Simulation summary

PBE+D3(BJ) gives Ag1 I4 In1 [P2/m] a lattice constant a of 6.711 Å, a lattice constant b of 4.237 Å, a lattice constant c of 7.315 Å, a density of 5.830 g/cm³, a mean distance to the nearest neighbour of 2.943 Å and a β of the conventional cell of 90.25 °. PBE+D3(BJ) gives Cd substituting for Ga (site 2 of 6) in In2Ga6Se5S3 [P3m1] (5.56% Cd) a lattice constant a of 3.787 Å, a lattice constant c of 31.51 Å, a mean distance from the doped site to its 4 nearest neighbours of 2.603 Å and a change in volume per atom of 0.189 %. r²SCAN gives lonsdaleite Ge a lattice constant a of 3.997 Å, a lattice constant c of 6.599 Å, a density of 5.285 g/cm³, a mean distance to the nearest neighbour of 2.452 Å and a shortest distance between two atoms other than H of 2.452 Å. In the lab, Ge (P63/mmc) shows a = 3.986, c = 6.577 Å (nanostructure, synchrotron X-ray diffraction). In the lab, Ge (α, Fd-3m) shows a density of 5.32 g/cm³. r²SCAN predicts that Hf2TaNbN4 [P-6m2] has a lattice constant a of 3.032 Å and a lattice constant c of 11.10 Å. PBEsol gives dyscrasite (Ag₃Sb) [Pmm2] (-0.5% biaxial strain in the (001) plane) a lattice constant a of 3.137 Å, a lattice constant b of 4.660 Å and a lattice constant c of 5.136 Å. In experiments on Ag3Sb (Pmm2), a = 2.979, b = 4.813, c = 5.215 Å (diffraction, on the paper's own axes). rev-vdW-DF2 predicts that MoSSe [P-6m2] has a lattice constant a of 3.233 Å and a lattice constant c of 12.67 Å. PBEsol predicts that Mo2 Ta1 W1 [Fm3̄m] has a lattice constant a of 6.336 Å, a density of 14.54 g/cm³, a mean distance to the nearest neighbour of 2.744 Å and a shortest distance between two atoms of 2.744 Å. r²SCAN predicts that Mg-site In (site 1 of 2) in ordered Mg₀.₈Cd₀.₂Ag [P4/mmm] (x_In = 12.5%) has a lattice constant a of 3.326 Å, a lattice constant c of 16.51 Å, a mean distance from the doped site to its 8 nearest neighbours of 2.898 Å and a change in volume per atom of 0.991 %. rev-vdW-DF2 predicts that Sn-site Sb in alpha-SnO (x_Sb = 25%) has a lattice constant a of 3.810 Å, a lattice constant c of 4.642 Å, a mean distance from the doped site to its 4 nearest neighbours of 2.188 Å and a change in volume per atom of -5.960 %. r²SCAN predicts that O3 Rh2 [R3̄c] has a lattice constant a of 5.146 Å and a lattice constant c of 13.89 Å. In experiments on it, a = 5.127 Å (I, corundum, 298 K). PBE+D3(BJ) gives BiSbTe3 [Cm] a lattice constant a of 7.498 Å, a lattice constant b of 4.327 Å, a lattice constant c of 10.34 Å, a density of 7.277 g/cm³, a mean distance to the nearest neighbour of 3.061 Å and a mean distance from Te to its 3 nearest neighbours of 3.079 Å. PBEsol predicts that a freestanding sheet of C2 Pb3 Si1 has a lattice constant a of 3.349 Å and a height between the outermost atoms of 8.928 Å.